Computed values

rock-salt ZrC (Fm-3m) by DFT (LDA) (remark: without LO-TO splitting) => highest zone-center phonon frequency 449 cm⁻¹ [measured: zone-centre TO phonon = 13 THz, or 434 cm⁻¹ (zone-centre optical mode, TO and LO not distinguished)]
TiN, +1.5% [111] uniaxial strain, lateral dimensions fixed by GFN1-xTB (tight binding) (remark: without LO-TO splitting) => highest zone-center phonon frequency 270 cm⁻¹
hexagonal ZnS, +2.25% [0001] uniaxial strain, lateral dimensions fixed by Stillinger-Weber (force field) (remark: without LO-TO splitting) => highest zone-center phonon frequency 465 cm⁻¹ [measured: unstrained ZnS (F-43m): highest zone-centre phonon = 277 cm⁻¹ (Raman scattering at room temperature)]
Mn6PbGeC2 (P4/mmm) by MACE-MPA-0 (machine-learned potential) (remark: without LO-TO splitting) => highest zone-center phonon frequency 541 cm⁻¹
TiSiC2 (P3m1), +2% isotropic strain within the (0001) plane by DFT (PBEsol) (remark: without LO-TO splitting) => highest zone-center phonon frequency 786 cm⁻¹
SnHfSi2O8 (Cmmm) by DFT (r2SCAN) (remark: without LO-TO splitting) => highest zone-center phonon frequency 872 cm⁻¹
Al2AsSb (R3m), ε_biax = +1.5% in the (0001) plane, all other strains zero by PBE+D3 (remark: without LO-TO splitting) => highest zone-center phonon frequency 346 cm⁻¹
Au2AlSn (P-6m2), -2.25% [0001] uniaxial strain, lateral dimensions fixed by revPBE (remark: without LO-TO splitting) => highest zone-center phonon frequency 200 cm⁻¹
TiGeO4 (P-421m), using the SnGeO4 cell parameters by DFT (PBE) (remark: without LO-TO splitting) => highest zone-center phonon frequency 684 cm⁻¹
InN (F-43m), -1.6% isotropic strain within the (001) plane by DFT (PBEsol) (remark: without LO-TO splitting) => highest zone-center phonon frequency 476 cm⁻¹ [measured: InN (F-43m): highest zone-centre phonon = 457 cm⁻¹ (film, Raman scattering)]
Ta6GaSn (P-6m2) by PET-OMat-S (machine-learned potential) (remark: without LO-TO splitting) => highest zone-center phonon frequency 202 cm⁻¹
SnSiGe2 (I-42d), -2% isotropic strain within the (001) plane by GFN1-xTB (tight binding) (remark: without LO-TO splitting) => highest zone-center phonon frequency 372 cm⁻¹
B2Al3P2As3 (Imm2) by revPBE+D3(BJ) (remark: without LO-TO splitting) => highest zone-center phonon frequency 653 cm⁻¹
ScAlN2 (R-3m) by DFT (PBEsol) (remark: without LO-TO splitting) => highest zone-center phonon frequency 681 cm⁻¹
Sc2InGa3N6 (Amm2) by PET-MAD-S 1.6 (machine-learned potential) (remark: without LO-TO splitting) => highest zone-center phonon frequency 693 cm⁻¹
delta-TaN (Fm-3m) by DFT (LDA) (remark: without LO-TO splitting) => highest zone-center phonon frequency 420 cm⁻¹